{"formula": "BSb", "sg": "#187", "xc": "rev-vdW-DF2", "density [g/cm^3]": 4.805, "mean nearest-neighbour (NN) spacing [Å]": 2.157, "lattice parameter a [Å]": 3.736, "unit-cell parameter c [Å]": 7.580, "average nearest-neighbor distance at the 3-coordinate Sb site [Å]": 2.157}
{"formula": "Ti2GeSi3", "sg": "Aem2", "xc": "r²SCAN", "density [g/cm^3]": 4.787, "mean nearest-neighbour (NN) spacing [Å]": 2.618, "lattice parameter a [Å]": 9.151, "b [Å]": 4.577, "unit-cell parameter c [Å]": 8.369, "average nearest-neighbor distance at the 10-coordinate Ti site [Å]": 2.711}
{"formula": "SiC", "sg": "#8", "xc": "PBEsol", "density [g/cm^3]": 3.194, "mean nearest-neighbour (NN) spacing [Å]": 1.741, "lattice parameter a [Å]": 10.92, "b [Å]": 2.785, "unit-cell parameter c [Å]": 4.517, "lattice parameter β (conventional cell) [deg]": 114.4, "expt.": "SiC (4H, P63mc): density 3.235 g/cm³"}
{"formula": "W3Ni2", "sg": "#139", "xc": "PBE", "density [g/cm^3]": 15.85, "mean nearest-neighbour (NN) spacing [Å]": 2.589, "lattice parameter a [Å]": 3.155, "unit-cell parameter c [Å]": 14.09, "average nearest-neighbor distance at the 12-coordinate W site [Å]": 2.796}
{"formula": "PdGe", "sg": "#194", "xc": "LDA", "density [g/cm^3]": 9.200, "mean nearest-neighbour (NN) spacing [Å]": 2.537, "lattice parameter a [Å]": 3.726, "unit-cell parameter c [Å]": 5.376, "average nearest-neighbor distance at the 6-coordinate Pd site [Å]": 2.537}
{"formula": "ordered Mg0.5Cd0.5PbO2", "sg": "#99", "xc": "r²SCAN", "density [g/cm^3]": 7.714, "mean nearest-neighbour (NN) spacing [Å]": 2.180, "lattice parameter a [Å]": 4.012, "unit-cell parameter c [Å]": 8.227, "average nearest-neighbor distance at the 4-coordinate Pb site [Å]": 2.336}
{"formula": "InS", "sg": "F-43m", "xc": "PBE+D3(BJ)", "density [g/cm^3]": 4.050, "mean nearest-neighbour (NN) spacing [Å]": 2.694, "lattice parameter a [Å]": 6.222, "closest interatomic contact involving indium [Å]": 2.694, "expt.": "InS (orthorhombic, Pnnm): density 5.2 g/cm³ (298 K)"}
{"formula": "Al3Co", "sg": "#221", "xc": "PBEsol", "density [g/cm^3]": 4.377, "mean nearest-neighbour (NN) spacing [Å]": 2.657, "lattice parameter a [Å]": 3.758, "average nearest-neighbor distance at the 12-coordinate Al site [Å]": 2.657}
{"formula": "RuPtGa2", "sg": "P4/mmm", "xc": "LDA", "density [g/cm^3]": 13.28, "mean nearest-neighbour (NN) spacing [Å]": 2.584, "lattice parameter a [Å]": 3.047, "unit-cell parameter c [Å]": 5.868, "average nearest-neighbor distance at the 14-coordinate Pt site [Å]": 2.807}
{"formula": "EuPdCdIn", "sg": "#216", "xc": "PBEsol", "density [g/cm^3]": 9.318, "mean nearest-neighbour (NN) spacing [Å]": 3.040, "lattice parameter a [Å]": 7.022, "average nearest-neighbor distance at the 8-coordinate In site [Å]": 3.040}
{"formula": "Li2BrCl", "sg": "Fd-3m", "xc": "r²SCAN", "density [g/cm^3]": 2.913, "mean nearest-neighbour (NN) spacing [Å]": 2.620, "lattice parameter a [Å]": 10.56}
{"formula": "Ce4AuZnCu2", "sg": "#47", "xc": "PBE", "density [g/cm^3]": 9.125, "mean nearest-neighbour (NN) spacing [Å]": 2.975, "lattice parameter a [Å]": 4.226, "b [Å]": 6.353, "unit-cell parameter c [Å]": 6.439, "average nearest-neighbor distance at the 12-coordinate Zn site [Å]": 3.162}
{"formula": "ordered InGa0.5Al0.5S3", "sg": "#146", "case": "ordered R3 structure with 88% unlike-atom pairs", "xc": "PBEsol", "density [g/cm^3]": 4.384, "mean nearest-neighbour (NN) spacing [Å]": 2.432, "lattice parameter a [Å]": 6.334, "unit-cell parameter c [Å]": 33.92}
{"formula": "YAl2", "sg": "Fd-3m", "case": "-1% biaxial strain in the (001) plane", "xc": "PBE", "density [g/cm^3]": 3.951, "mean nearest-neighbour (NN) spacing [Å]": 2.916, "shortest Al–neighbor distance in the first coordination shell [Å]": 2.756, "maximum first-shell bond length around aluminum [Å]": 2.775, "relative change in the (001) interplanar spacing [%]": 0.400, "expt.": "unstrained YAl2 (Fd-3m): density 3.933 g/cm³ (X-ray density)"}
{"formula": "ordered Zn3P0.5As1.5", "sg": "#166", "xc": "PBEsol", "density [g/cm^3]": 5.570, "mean nearest-neighbour (NN) spacing [Å]": 2.462, "lattice parameter a [Å]": 8.109, "unit-cell parameter c [Å]": 10.18, "average nearest-neighbor distance at the 4-coordinate Zn site [Å]": 2.504}
{"formula": "Hf2InC MAX phase", "xc": "PBEsol", "density [g/cm^3]": 11.68, "mean nearest-neighbour (NN) spacing [Å]": 2.466, "lattice parameter a [Å]": 3.287, "unit-cell parameter c [Å]": 14.70, "average nearest-neighbor distance at the 3-coordinate Hf site [Å]": 2.250, "expt.": "density 11.57 g/cm³ (theoretical density from lattice parameters), a = 3.3, c = 14.73 Å (MAX phase)"}
{"formula": "TaVS5", "sg": "#12", "xc": "PBE", "density [g/cm^3]": 3.181, "mean nearest-neighbour (NN) spacing [Å]": 2.239, "lattice parameter a [Å]": 14.07, "b [Å]": 7.784, "unit-cell parameter c [Å]": 7.529, "lattice parameter β (conventional cell) [deg]": 96.61}
{"formula": "Ga3AlN3Sb", "sg": "P3m1", "xc": "LDA", "density [g/cm^3]": 5.712, "mean nearest-neighbour (NN) spacing [Å]": 2.012, "lattice parameter a [Å]": 3.116, "unit-cell parameter c [Å]": 13.83, "average nearest-neighbor distance at the 4-coordinate Sb site [Å]": 3.009}
{"formula": "Pb2ZnF6", "sg": "#71", "xc": "rev-vdW-DF2", "density [g/cm^3]": 7.215, "mean nearest-neighbour (NN) spacing [Å]": 2.231, "lattice parameter a [Å]": 4.201, "b [Å]": 5.551, "unit-cell parameter c [Å]": 11.72, "average nearest-neighbor distance at the 6-coordinate Pb site [Å]": 2.511}
{"formula": "GaAsP2Te6", "sg": "P21", "xc": "rev-vdW-DF2", "density [g/cm^3]": 5.541, "mean nearest-neighbour (NN) spacing [Å]": 2.568, "lattice parameter a [Å]": 7.469, "b [Å]": 7.417, "unit-cell parameter c [Å]": 10.52, "lattice parameter β (conventional cell) [deg]": 90.19}
{"formula": "CuBiS2", "sg": "Pnma", "xc": "PBE+D3(BJ)", "density [g/cm^3]": 6.516, "mean nearest-neighbour (NN) spacing [Å]": 2.367, "lattice parameter a [Å]": 6.178, "b [Å]": 3.894, "unit-cell parameter c [Å]": 14.26, "average nearest-neighbor distance at the 3-coordinate Bi site [Å]": 2.645, "expt.": "density 6.38 g/cm³ (emplectite, 298 K, specific gravity), a = 6.141, b = 3.919, c = 14.524 Å (powder X-ray diffraction with Si standard, on the paper's own axes)"}
{"formula": "BaCuSnSe4", "sg": "I4mm", "xc": "PBEsol", "density [g/cm^3]": 5.628, "mean nearest-neighbour (NN) spacing [Å]": 2.746, "lattice parameter a [Å]": 4.745, "unit-cell parameter c [Å]": 16.66, "average nearest-neighbor distance at the 2-coordinate Se site [Å]": 2.657}
{"formula": "VWCN", "sg": "#156", "xc": "PBEsol", "density [g/cm^3]": 11.44, "mean nearest-neighbour (NN) spacing [Å]": 2.118, "lattice parameter a [Å]": 2.827, "unit-cell parameter c [Å]": 5.468, "average nearest-neighbor distance at the 6-coordinate V site [Å]": 2.110}
{"formula": "PdCoNi2", "sg": "#216", "xc": "PBEsol", "density [g/cm^3]": 9.970, "mean nearest-neighbour (NN) spacing [Å]": 2.482, "lattice parameter a [Å]": 5.732, "average nearest-neighbor distance at the 8-coordinate Pd site [Å]": 2.482}